First-principles data

1. BaMgGe (P4/nmm): r2SCAN+rVV10 density ρ 4.58 g/cc, signed distance to the hull of all other phases (positive above) -117 meV atom⁻¹, atomization energy per atom 3.36 eV/atom, electronic density of states at the Fermi level N(EF) 0.08 per eV per atom; vs experiment: density = 4.56 g/cm³ (anti-PbFCl type, from cell volume, X-ray)
2. Ba2GaTaO6 (Fm-3m), temperature: 300: Boltzmann equation in PET-MAD, on a structure that the potential relaxed and DFT didn't average lattice thermal conductivity at 300 K from the Boltzmann transport equation with a machine-learned potential 9.61 W/m·K, lattice thermal conductivity (LTC) along the highest-LTC direction, MLFF-based BTE, 300 K 9.61 W/m·K, LTC in the most thermally resistive direction at 300 K from the phonon Boltzmann equation with MLIP force constants 9.61 W/m·K, highest-to-lowest directional ratio of lattice thermal conductivity κl at 300 K obtained by solving the BTE with a machine learning potential (MLP) 1.00, Tr(κL)/3 of the isotope-pure crystal at 300 K from the phonon Boltzmann equation with an ML interatomic potential 9.66 W/m·K, MLIP-predicted mean relative line width of the phonon modes at 300 K from the Peierls-Boltzmann equation 1.8 %
3. Li3NdBi2 (P-3m1): r2SCAN+rVV10 (remark: 4f moments left out) magnetic moment per atom 0.0 μB/atom
4. K2NiAs2 (Cmcm): r2SCAN+rVV10 V/N 26 A^3/atom; vs experiment: volume = 26.32 Å³/atom (diffraction)
5. CaCu3Zn2 (P6/mmm): PBEsol V/N 15 A^3/atom
6. BaPtSb (P63/mmc): r2SCAN density ρ 8.41 g/cc, signed distance to the hull of all other phases (positive above) 7 meV atom⁻¹, atomization energy per atom 4.51 eV/atom, electronic density of states at the Fermi level N(EF) 0.88 per eV per atom
7. SrCuSn2 (Cmcm): r2SCAN density ρ 6.33 g/cc, signed distance to the hull of all other phases (positive above) -7 meV atom⁻¹, atomization energy per atom 3.52 eV/atom, electronic density of states at the Fermi level N(EF) 0.33 per eV per atom
8. Tc3B4C (P-6m2): r2SCAN signed distance to the hull of all other phases (positive above) 25 meV atom⁻¹, electronic density of states at the Fermi level N(EF) 0.23 per eV per atom
9. RbBiF4 (Cmc21): r2SCAN computed min. direct gap 4.49 eV
10. LaBN2 (Cmc21): r2SCAN density ρ 5.49 g/cc, signed distance to the hull of all other phases (positive above) 56 meV atom⁻¹, atomization energy per atom 6.43 eV/atom
11. LiSrBi (P4/nmm): HSE06 magnetic moment per atom 0.0 μB/atom
12. KLiS (P4/nmm): r2SCAN V/N 22 A^3/atom
13. Ti3Se4S2 (P-3m1): PBEsol V/N 20 A^3/atom
14. Ca13Mg8Te7O42 (R3): r2SCAN ΔEf -2.5 eV/atom
15. aluminium oxyiodide (AlOI) (Pca21), gap: G0W0, wavelength: 230, thickness: 500: an independent-particle absorption spectrum (r2SCAN+rVV10, shifted to G0W0's gap) computed energy of the absorption threshold above the fundamental gap 0.33 eV, polarization anisotropy of the absorption onset 0.80 eV, abs. coeff. (230 nm) 2.57 per μm, theoretical maximum solar cell efficiency for a film 500 nm thick 0.0 %, n at 230 nm 2.09, refractive-index anisotropy at 230 nm 0.342
16. BaZnGaSn2 (I-4m2): r2SCAN density ρ 6.29 g/cc, atomization energy per atom 3.00 eV/atom, electronic density of states at the Fermi level N(EF) 0.179 per eV per atom
17. potassium iodide (KI) (P63/mmc): r2SCAN electronic dielectric constant 2.30, lowest optical phonon frequency at Γ 31 cm⁻¹, maximum zone-center phonon frequency with LO-TO splitting 139 cm⁻¹, mean wavenumber of the polar vibrational modes 103 cm⁻¹; vs experiment: KI (NaCl structure, Fm-3m): electronic permittivity = 2.69 (square of refractive index)
18. PbLaAlTiO6 (R3): r2SCAN V/N 12 A^3/atom
19. KCrSnSe4 (Pm): HSE06 computed min. direct gap 1.56 eV
20. CsLiZnSe2 (I-4m2): r2SCAN+rVV10 (remark: without LO-TO splitting) highest optical phonon frequency at Γ 378 cm⁻¹
21. strontium hydroxide chloride (Sr(OH)Cl) (P63mc): r2SCAN magnetic moment per atom 0.0 μB/atom
22. β-boric oxide: r2SCAN+rVV10 V/N 7 A^3/atom; vs experiment: B2O3 (P3121): volume = 9.05 Å³/atom (diffraction)
23. NaCa4Al3O9 (R-3): r2SCAN (remark: without LO-TO splitting) highest optical phonon frequency at Γ 913 cm⁻¹
24. GaGeSiAs (R3m): r2SCAN (remark: without LO-TO splitting) highest optical phonon frequency at Γ 406 cm⁻¹